compound & symmetry & system & experimental value & method & remark & result \\
\hline
C1 O4 Si1 & P2 & - & - & DFT-PBE & - & electron effective mass m* 0.58 m₀ \\
Fe1 Li2 Te2 & P-4m2 & (001)-plane biaxial strain: +0.5% & - & DFT-r2SCAN & not the ground state & largest local spin magnetic moment μ_spin 3.483 μ_B \\
As4 Cd1 Ge1 P2 & P-6m2 & - & - & DFT-PBEsol & - & density of states N(E) averaged over approximately E_F ± 0.2 eV 0.338 states/eV per atom \\
Cu1 Fe1 Ni4 S8 & F-43m & ε_[111] = +2%, uniaxial & - & LAK & - & density of states N(E) averaged over approximately E_F ± 0.4 eV 0.528 states/eV per atom \\
Cd1 In2 O6 Sn1 & P-6m2 & - & - & DFT (LDA) & - & V/N 13.3 Å³/atom \\
Hg1 S2 Se2 Zn3 & Pmm2 & at the lattice parameters of Cd3HgS2Se2 & - & DFT-PBE & - & average nearest-neighbor distance 2.575 Å; mean bond length between the Zn site and its 4 nearest neighbours 2.587 Å \\
Al2 Ga1 In1 O6 & R3 & - & - & DFT-PBEsol & - & harmonic average of the effective mass of holes over crystal directions 1.819 m₀ \\
ZrN & P63/mmc & - & - & DFT-PBEsol & - & density of states N(E) averaged over approximately E_F ± 0.2 eV 0.310 states/eV per atom \\
Hf1 Si2 V1 & R-3m & at the lattice parameters of HfTaSi2 & - & DFT-PBE & - & computed E_gap 0.00 eV \\
Cd1 Mg3 O4 & Pm-3m & (001)-plane biaxial strain: -2% & - & DFT-PBEsol & - & ρ 4.992 g cm⁻³; average nearest-neighbor distance 2.154 Å; minimum first-shell distance around O 2.154 Å; maximum distance from O to its first-shell neighbors 2.235 Å; perpendicular strain ε_⊥ along the (001) normal 1.685 % \\
ZrC12 & Fm-3m & - & - & AM05 & - & computed E_gap 0.00 eV \\
Cd1 La1 Li1 Sb2 & Pmmm & - & - & DFT-PBEsol & - & V/N 25.2 Å³/atom \\
TiWAl6 & P4/mmm & -2.4% biaxial strain in the (001) plane & - & DFT-PBE & - & lattice constant a 3.728 Å; c lattice constant 8.544 Å; ρ 5.503 g cm⁻³; average nearest-neighbor distance 2.636 Å; minimum first-shell distance around Ti 2.636 Å; maximum distance from Ti to its first-shell neighbors 2.827 Å \\
Ag2 Al1 Ga1 S4 & I-4 & - & - & DFT-r2SCAN & - & C13 60.44 GPa; C33 80.94 GPa; C44 24.16 GPa \\
Ge1 Ir1 Pt3 Si3 & Pm & - & - & PW91 & - & density of states N(E) averaged over approximately E_F ± 0.2 eV 0.260 states/eV per atom \\
Al1 Ga3 N4 & P-43m & - & Al1 Ga3 N4 (alloy, P63mc): band gap 3.95 eV (film, 106 nm, 300 K, spectroscopic ellipsometry) & GW (G0W0@PBEsol) & - & computed E_gap 3.37 eV \\
α-Ga2O3 & R-3c & - & Ga2O3 (C2/m): formation enthalpy -259.9 kcal/mol, or -2.254 eV/atom (298 K) & r2SCAN+rVV10 & doubtful: it includes the strain energy of another functional's geometry & heat of formation -2.16 eV/atom \\
orthorhombic ZnSiN2 & Pna21 & -1% biaxial strain in the (010) plane & - & DFT-PBEsol & - & computed min. direct gap 3.506 eV \\
Ga1 Te1 & - & freestanding sheet, uniaxial strain of +4% in the sheet plane, transverse to the shortest primitive vector, no Poisson relaxation & - & PBEsol+D3 & - & ionization potential (IP) 5.23 eV \\
Ge2In2O5 & P-3m1 & - & - & HSE06@PBE & - & computed E_gap 1.06 eV \\
Cl1 Mn2 N1 & R-3m & - & - & DFT-r2SCAN & not the ground state; doubtful & heat of formation -0.64 eV/atom \\
Zn2SSe & P3m1 & - & - & DFT-PBE & - & frequency of the lowest Γ-point optical mode (negative values denote imaginary frequencies) 59.34 cm^-1; mean electronic dielectric constant ε_∞ 6.495; isotropically averaged refractive index n(λ → ∞) 2.549 \\
Hf1 N2 V1 & P4/mmm & ferromagnetic & - & DFT-PBEsol & - & density of states N(E) averaged over approximately E_F ± 0.4 eV 0.694 states/eV per atom; spin polarisation near the Fermi level 30.31 %; largest local spin magnetic moment μ_spin 0.764 μ_B \\
Hf1 O9 Pb3 Zr2 & Cmmm & - & - & DFT-r2SCAN & - & computed E_gap 2.89 eV \\
O3-NaScO2 & R-3m & +4.5% biaxial strain in the (0001) plane & - & DFT-PBEsol & - & static dielectric constant κ 24.3 \\
Pb6SnS7 & R-3 & -3% uniaxial strain along [11-20] & - & DFT-PBE & doubtful: the gap is so narrow that the bands may be crossed or inverted & computed E_gap 0.11 eV \\
O5 Ta2 & Pmmn & - & O5 Ta2 (Amm2): band gap 4.0 eV (powder, diffuse reflectance) & PBE0@PBE & - & computed min. direct gap 5.203 eV \\
AlP & P-6m2 & - & - & rev-vdW-DF2 & - & V/N 20.7 Å³/atom \\
Sr2CaHf3O9 & P4/mmm & - & - & DFT-r2SCAN & - & computed E_gap 4.34 eV \\
Al2 As1 P1 & Cm & - & - & DFT-PBEsol & - & ρ 3.066 g cm⁻³; average nearest-neighbor distance 2.392 Å; lattice constant a 13.07 Å; length of lattice vector b 3.944 Å; c lattice constant 6.825 Å; lattice angle β of the conventional cell 100.1 ° \\
Al2 Bi1 O6 Sc1 & R3 & - & - & PET-OMat-S (machine-learned potential) & - & frequency of the lowest Γ-point optical mode (negative values denote imaginary frequencies) 132.8 cm^-1 \\
Co1 Ru1 & P4/nmm & - & - & WC & - & magnetization M 0.58 μB/atom \\